DFT results

Compound & Space group & System & Functional & Remark & Volume [A^3/atom] & expt. \\
\hline
TiRhCu$_{2}$Ni$_{2}$ & Imm2 & 1 + 1 superlattice & HISS & - & 12 & - \\
GdYRu2Pd2 & Imm2 & 1 + 1 superlattice & DFT (PBEsol) & - & 18 & - \\
Na$_{2}$SrS$_{2}$ & P$\bar{3}$m1 & - & hybrid DFT (HSE06) & - & 25 & - \\
AlInSe2 & P4/mmm & 1 + 1 superlattice & DFT-LDA & - & 22 & - \\
SrPtSnSiGe & P4mm & 2 + 2 superlattice & DFT (PBEsol) & - & 21 & - \\
PdPbS & Pca21 & - & MACE-MPA-0 (machine-learned potential) & doubtful: it relaxed to a cell whose proportions differ from the given one's by over 8% & 21 & - \\
Fe$_{3}$CuBi$_{2}$Sb$_{2}$Te$_{4}$ & Pm & 1 + 1 superlattice & DFT (r2SCAN) & not the ground state & 31 & - \\
zincite (ZnO) & - & - & optB86b-vdW & - & 12 & volume 11.90 Å³/atom (293 K, diffraction) \\
L12 TiPt$_{3}$ & Pm$\bar{3}$m & - & r²SCAN+SOC & - & 15 & volume 14.80 Å³/atom (diffraction) \\
Ti2SnC MAX phase & P63/mmc & - & DFT (r2SCAN) & - & 15 & - \\
Zr$_{2}$V$_{3}$W & R$\bar{3}$m & - & PET-OMat-S (machine-learned potential) & - & 17 & - \\
Ti$_{2}$CoAl$_{2}$ & I4mm & - & MACE-MPA-0 (machine-learned potential) & - & 15 & - \\
Rb$_{2}$AgAuC$_{4}$ & Pmmm & 1 + 1 superlattice & DFT (r2SCAN) & - & 27 & - \\
FeCoNiPt & Pmm2 & 1 + 1 superlattice & DFT (PBEsol) & - & 12 & - \\
Ca$_{2}$Rh$_{2}$SiGeN$_{2}$ & P4mm & 1 + 1 superlattice & DFT (PBEsol) & - & 16 & - \\
Lu$_{2}$SbBi & R$\bar{3}$m & - & hybrid DFT (HSE06) & - & 29 & - \\
Ir$_{4}$GaSn$_{2}$Pb & P$\bar{6}$m2 & 1 + 1 superlattice & DFT (r2SCAN) & - & 19 & - \\
NbRuO$_{4}$ & Pmn2$_{1}$ & 2 + 2 superlattice & DFT-LDA & - & 11 & - \\
TiPt$_{2}$Se$_{3}$S$_{3}$ & R$\bar{3}$ & 2 + 2 superlattice & r²SCAN+D3(BJ) & - & 21 & - \\
Mg$_{2}$SnGeO$_{6}$ & C2/m & 1 + 1 superlattice & DFT (r2SCAN) & - & 10 & - \\
CeZrS4 & P4/mmm & 1 + 1 superlattice & MS-PBEl & - & 22 & - \\
Nb$_{2}$S & P4/nmm & - & r²SCAN+D3(BJ) & - & 17 & - \\
Sc$_{2}$AsBi & R$\bar{3}$m & - & DFT (r2SCAN) & - & 24 & - \\
Ce$_{2}$AgAuGe$_{2}$ & P3m1 & 1 + 1 superlattice & PET-OMat-S (machine-learned potential) & - & 23 & - \\
Ni2Pd2Si & Cmmm & 3 + 3 superlattice & DFT (PBEsol) & - & 13 & - \\
Fe$_{3}$AlSi$_{2}$ & P4/mmm & - & DFT (r2SCAN) & - & 11 & - \\
hcp Y & - & - & hybrid DFT (HSE06) & - & 34 & volume 33.18 Å³/atom (diffraction) \\
Y$_{3}$Sc$_{3}$Zn$_{2}$N$_{2}$ & R$\bar{3}$m & 1 + 1 superlattice & PET-MAD-S 1.6 (machine-learned potential) & - & 19 & - \\
BaSrFeRuO$_{6}$ & F$\bar{4}$3m & 1 + 1 superlattice & PET-OMat-S (machine-learned potential) & not the ground state & 13 & - \\
Pt$_{2}$CuAl$_{3}$ & Cmmm & - & DFT (r2SCAN) & - & 14 & - \\
Al & Cmcm & - & WC & - & 17 & Al (Fm-3m): volume 16.41 Å³/atom (diffraction) \\
MnCoPtGa & F-43m & - & DFT (PBEsol) & - & 13 & - \\